Computed values

Q: What does MACE-MPA-0 (machine-learned potential) give for HfPtPdCu in #119?
A: The atomic volume is 16 Å3/atom.

Q: What does rVV10 give for SiGeS2Se2 in #4?
A: The atomic volume is 26 Å3/atom.

Q: What does DFT (r2SCAN) give for Mg3BN3 in P63/mmc (-1% biaxial strain in the (0001) plane)?
A: The atomic volume is 12 Å3/atom.
Experiment gives unstrained Mg3BN3 (P63/mmc) a volume of 12.46 Å³/atom (diffraction).

Q: What does r²SCAN-L give for Pd3Zn in I4/mmm?
A: The atomic volume is 15 Å3/atom.

Q: What does GAM give for Si in Ia-3 (-2% biaxial strain in the (001) plane)?
A: The atomic volume is 17 Å3/atom.
Experimentally, unstrained Si (Ia-3) has a volume of 18.26 Å³/atom (diffraction).

Task: estimate the DFT-PBEsol result for RbAuSe2O8 in #2.
Answer: atomic volume 17 Å3/atom
In experiments on RbAuSe2O8 (C2/m), the volume is 15.55 Å³/atom (diffraction).

Task: estimate the PET-OMAD-S (machine-learned potential) result for Hf2Si in #140 (+2.4% (001) biaxial strain).
Answer: atomic volume 19 Å3/atom

Task: estimate the EAM (force field) result for Pt2CuAl in #123 (remark: doubtful: it relaxed to a cell whose proportions differ from the given one's by over 8%).
Answer: atomic volume 14 Å3/atom

Q: What does PET-OMAD-S (machine-learned potential) give for Ag5AuIn2 in #139?
A: The atomic volume is 18 Å3/atom.

Q: What does DFT-PBEsol give for InGa3AlP5 in #160?
A: The atomic volume is 21 Å3/atom.

Q: What does DFT-PBEsol give for NaAlSe2 in #164?
A: The atomic volume is 21 Å3/atom.
Experiment gives NaAlSe2 (C2/c) a volume of 24.88 Å³/atom (diffraction).

Task: estimate the PET-OMAD-S+D3(BJ) (machine-learned potential) result for LiHfRhPb in #216.
Answer: atomic volume 16 Å3/atom

Task: estimate the MACE-MPA-0 (machine-learned potential) result for CsKO2 in C2/c.
Answer: atomic volume 25 Å3/atom

Q: What does DFT (r2SCAN) give for MgHfSiO5 in #9?
A: The atomic volume is 12 Å3/atom.

Task: estimate the PET-OMat-S (machine-learned potential) result for MnWF6 in #148.
Answer: atomic volume 17 Å3/atom

Task: estimate the DFT (r2SCAN) result for Ga2AlAs3 in #119 (pressure: 0.5 GPa).
Answer: atomic volume 23 Å3/atom

Q: What does DFT (r2SCAN) give for InPS4 in I-4 (+0.5% uniaxial strain along [001])?
A: The atomic volume is 25 Å3/atom.
In experiments on unstrained InPS4 (I-4), the volume is 23.87 Å³/atom (diffraction).

Q: What does DFT (LDA) give for Ca2GaAl in Cmcm?
A: The atomic volume is 23 Å3/atom.

Q: What does hybrid DFT (HSE06) give for Sc3NbO in #221?
A: The atomic volume is 17 Å3/atom.

Task: estimate the HSE12 result for GaB2N3 in #156.
Answer: atomic volume 8 Å3/atom

Q: What does DFT (r2SCAN) give for TaCu in #62?
A: The atomic volume is 15 Å3/atom.

Task: estimate the r²SCAN+D3(BJ) result for BiAsSe in #12 (pressure: 1.5 GPa).
Answer: atomic volume 27 Å3/atom

Task: estimate the DFT-PBEsol result for Mg2BN2Br in #15.
Answer: atomic volume 15 Å3/atom

Task: estimate the HSE06+D3(BJ) result for HfPt4Se9Te in #156 (+0.8% (0001) biaxial strain).
Answer: atomic volume 21 Å3/atom